First-principles data

AgBr<sub>2</sub>Rb in P-3m1, trigonal / DFT (PBE) / lattice constant a 4.430 Å / lattice constant c 7.646 Å / density 4.512 g/cm³ / mean distance to the nearest neighbour 3.095 Å
Nb3TiN4 in P-6m2, -3% biaxial strain in the (0001) plane / DFT (PBE) / lattice constant a 2.860 Å / lattice constant c 11.45 Å / density 7.835 g/cm³ / mean distance to the nearest neighbour 2.177 Å / shortest distance from Ti to its first shell of neighbours 2.151 Å / longest distance from Ti to its first shell of neighbours 2.151 Å
InLuPd in P-62m, hexagonal / DFT (r2SCAN) / lattice constant a 7.627 Å / lattice constant c 3.713 Å / density 10.55 g/cm³ / mean distance to the nearest neighbour 2.837 Å / shortest distance from In to its first shell of neighbours 2.733 Å / longest distance from In to its first shell of neighbours 2.848 Å; vs observed: a = 7.629, c = 3.684 Å (Fe2P type)
CaCu5-type Cu<sub>5</sub>Sr, -2% biaxial strain parallel to (0001) / DFT (PBEsol) / lattice constant a 5.078 Å / lattice constant c 4.032 Å / density 7.475 g/cm³ / mean distance to the nearest neighbour 2.566 Å / shortest distance from Sr to its first shell of neighbours 2.932 Å / longest distance from Sr to its first shell of neighbours 3.242 Å; vs observed: unstrained Cu5Sr (P6/mmm): a = 5.261, c = 4.058 Å (diffraction)
Ba<sub>2</sub>O<sub>6</sub>TiZr in P4/mmm, tetragonal / DFT (PBE) / lattice constant a 5.823 Å / lattice constant c 4.154 Å / density 6.009 g/cm³ / mean distance to the nearest neighbour 2.203 Å / shortest distance from Ba to its first shell of neighbours 2.911 Å / longest distance from Ba to its first shell of neighbours 2.925 Å
LiNiOS in R3m, rhombohedral, external pressure of 8 GPa / DFT (PBEsol) / lattice constant a 2.982 Å / lattice constant c 15.79 Å / density 4.660 g/cm³ / mean distance to the nearest neighbour 2.019 Å / shortest distance from Ni to its first shell of neighbours 2.042 Å / longest distance from Ni to its first shell of neighbours 2.163 Å
BInSb<sub>2</sub> in R3m, rhombohedral, external pressure of 1.5 GPa / DFT (r2SCAN) / lattice constant a 4.099 Å / lattice constant c 21.11 Å / density 5.986 g/cm³ / mean distance to the nearest neighbour 2.425 Å / shortest distance from In to its first shell of neighbours 2.706 Å / longest distance from In to its first shell of neighbours 2.787 Å
AgCo<sub>5</sub>Sn<sub>2</sub> in Amm2, orthorhombic, external pressure of 5 GPa / DFT (PBEsol) / lattice constant a 4.204 Å / lattice constant b 5.483 Å / lattice constant c 8.940 Å / density 10.31 g/cm³ / mean distance to the nearest neighbour 2.506 Å / mean distance from the Co site to its 12 nearest neighbours 2.628 Å
GeN<sub>8</sub>Si<sub>2</sub>Zn<sub>4</sub>Zr in P1, triclinic / DFT (PBE) / lattice constant a 5.216 Å / lattice constant b 5.511 Å / lattice constant c 6.500 Å / density 5.276 g/cm³ / mean distance to the nearest neighbour 1.867 Å
ordered Sn<sub>0.5</sub>Si<sub>0.5</sub>O<sub>2</sub> in P2<sub>1</sub>/c, monoclinic, ε_[100] = +1%, uniaxial / DFT (PBEsol) / lattice constant a 5.330 Å / lattice constant b 4.530 Å / lattice constant c 5.299 Å / density 5.897 g/cm³ / mean distance to the nearest neighbour 1.824 Å / shortest distance from Si to its first shell of neighbours 1.748 Å
C<sub>3</sub>Hf<sub>3</sub>SnTa in P3m1, trigonal, external pressure of 6 GPa / DFT (PBEsol) / lattice constant a 3.619 Å / lattice constant c 11.18 Å / density 11.41 g/cm³ / mean distance to the nearest neighbour 2.222 Å / mean distance from the Ta site to its 7 nearest neighbours 2.628 Å
ordered ZnS<sub>0.5</sub>Se<sub>0.5</sub> in P3m1, trigonal, P3m1 configuration, 38% heteroatomic pairs / DFT (PBEsol) / lattice constant a 3.885 Å / lattice constant c 25.46 Å / density 4.826 g/cm³ / mean distance to the nearest neighbour 2.356 Å
O<sub>4</sub>TiV in Cmmm, orthorhombic, ε_[001] = +4.5%, uniaxial / DFT (PBE) / lattice constant a 6.411 Å / lattice constant b 6.454 Å / lattice constant c 3.037 Å / density 4.303 g/cm³ / mean distance to the nearest neighbour 1.950 Å / shortest distance from Ti to its first shell of neighbours 1.981 Å
Mg12LuMn4Al12 in I-42m / DFT (PBE) / lattice constant a 10.26 Å / lattice constant c 10.28 Å
ThCr2Si2-type Co<sub>2</sub>LaP<sub>2</sub> / DFT (PBEsol) / lattice constant a 3.676 Å / lattice constant c 11.38 Å / density 6.888 g/cm³ / mean distance to the nearest neighbour 2.366 Å / shortest distance from P to its first shell of neighbours 2.187 Å / longest distance from P to its first shell of neighbours 2.187 Å; vs observed: a = 3.814, c = 11.041 Å (tetragonal layered ThCr2Si2-type, powder, diffraction)
As<sub>2</sub>CaGaLi in P3m1, trigonal, -1.2% biaxial strain parallel to (0001) / DFT (PBEsol) / lattice constant a 4.108 Å / lattice constant c 6.995 Å / density 4.330 g/cm³ / mean distance to the nearest neighbour 2.552 Å / shortest distance from Ca to its first shell of neighbours 2.859 Å / longest distance from Ca to its first shell of neighbours 3.338 Å
BiIn in Immm, orthorhombic, ε_[100] = +0.5%, uniaxial / DFT (PBEsol) / lattice constant a 3.285 Å / lattice constant b 5.706 Å / lattice constant c 6.210 Å / density 9.237 g/cm³ / mean distance to the nearest neighbour 3.105 Å / shortest distance from In to its first shell of neighbours 3.105 Å
Ta3VS10 in Pmm2, at 2 GPa / DFT (PBE) / lattice constant a 4.587 Å / lattice constant b 8.769 Å / lattice constant c 7.517 Å / density 5.022 g/cm³ / mean distance to the nearest neighbour 2.306 Å / shortest distance from Ta to its first shell of neighbours 2.245 Å
AgLi5AlSn in R3m, -2.4% uniaxial strain along [0001] / DFT (PBEsol) / lattice constant a 4.560 Å / lattice constant c 21.71 Å / density 3.672 g/cm³ / mean distance to the nearest neighbour 2.682 Å / shortest distance from Al to its first shell of neighbours 2.597 Å / longest distance from Al to its first shell of neighbours 2.786 Å
RbKV2F8 in Pmmn / PBE+U / lattice constant a 7.806 Å / lattice constant b 7.809 Å / lattice constant c 6.216 Å
Nb6As5P in C2, +2% biaxial strain in the (001) plane / DFT (PBEsol) / lattice constant a 4.937 Å / lattice constant b 11.76 Å / lattice constant c 7.609 Å / density 7.653 g/cm³ / mean distance to the nearest neighbour 2.575 Å / shortest distance from As to its first shell of neighbours 2.580 Å
Ag<sub>5</sub>CuSn<sub>2</sub> in Pm, monoclinic, ε_[100] = -3%, uniaxial / DFT (PBE) / lattice constant a 4.995 Å / lattice constant b 4.818 Å / lattice constant c 6.168 Å / density 9.400 g/cm³ / mean distance to the nearest neighbour 2.871 Å / shortest distance from Sn to its first shell of neighbours 2.831 Å
Ag<sub>3</sub>Cu<sub>3</sub>Sn<sub>2</sub> in Pmm2, orthorhombic / DFT (PBEsol) / lattice constant a 4.474 Å / lattice constant b 5.809 Å / lattice constant c 4.968 Å / density 9.667 g/cm³ / mean distance to the nearest neighbour 2.749 Å / shortest distance from Ag to its first shell of neighbours 2.750 Å
O<sub>5</sub>TiW in I4mm, tetragonal, external pressure of 6 GPa / DFT-LDA / lattice constant a 5.081 Å / lattice constant c 8.881 Å / density 4.514 g/cm³ / shortest distance from Ti to its first shell of neighbours 1.811 Å / longest distance from Ti to its first shell of neighbours 1.850 Å / change in volume -4.139 %
CsLiO<sub>6</sub>Ta<sub>2</sub> in Fm-3m, cubic / DFT (PBEsol) / lattice constant a 8.044 Å / density 7.629 g/cm³ / mean distance to the nearest neighbour 2.177 Å
ordered InTe<sub>0.5</sub>Se<sub>0.5</sub> in Cm, monoclinic, ε_[100] = -0.8%, uniaxial / PBE+D3(BJ) / lattice constant a 21.50 Å / lattice constant b 4.194 Å / lattice constant c 8.891 Å / density 5.612 g/cm³ / mean distance to the nearest neighbour 2.725 Å / shortest distance from In to its first shell of neighbours 2.664 Å
Sr3Cr2O6 in R-3c / PBE+U / lattice constant a 9.738 Å / lattice constant c 10.89 Å
Pt<sub>8</sub>SbSc<sub>2</sub>Sn in R3m, rhombohedral, external pressure of 3 GPa / DFT (PBEsol) / lattice constant a 5.253 Å / lattice constant c 25.82 Å / density 15.27 g/cm³ / mean distance to the nearest neighbour 2.753 Å / mean distance from the Sn site to its 16 nearest neighbours 3.104 Å
GaAlB2N4 in P-6m2 / PBE+D3(BJ) / lattice constant a 2.908 Å / lattice constant c 12.42 Å / density 3.184 g/cm³ / mean distance to the nearest neighbour 1.679 Å / shortest distance from Al to its first shell of neighbours 1.679 Å / longest distance from Al to its first shell of neighbours 1.679 Å
C<sub>4</sub>MoZr<sub>3</sub> in C2/m, monoclinic / DFT (PBEsol) / lattice constant a 10.74 Å / lattice constant b 3.233 Å / lattice constant c 5.595 Å / density 7.253 g/cm³ / mean distance to the nearest neighbour 2.250 Å / β of the conventional cell 100.1 °
ReO3-type AlF<sub>3</sub>, +1.5% biaxial strain parallel to (111) / DFT (PBEsol) / lattice constant a 3.628 Å / density 2.923 g/cm³ / mean distance to the nearest neighbour 1.814 Å / shortest distance from Al to its first shell of neighbours 1.814 Å / longest distance from Al to its first shell of neighbours 1.814 Å / strain normal to the (111) plane -1.388 %; vs observed: unstrained AlF3 (trigonal, R-3c): density 3.1 g/cm³
1T-Se<sub>2</sub>Sn in P-3m1, trigonal, +1% biaxial strain parallel to (0001) / PBE+D3(BJ) / lattice constant a 3.873 Å / lattice constant c 5.928 Å / density 5.966 g/cm³ / mean distance to the nearest neighbour 2.737 Å / shortest distance from Se to its first shell of neighbours 2.737 Å / longest distance from Se to its first shell of neighbours 2.737 Å; vs observed: unstrained Se2Sn (P-3m1): a = 3.811, c = 6.137 Å (powder X-ray diffraction); unstrained Se2Sn (trigonal, P-3m1): density 6.01 g/cm³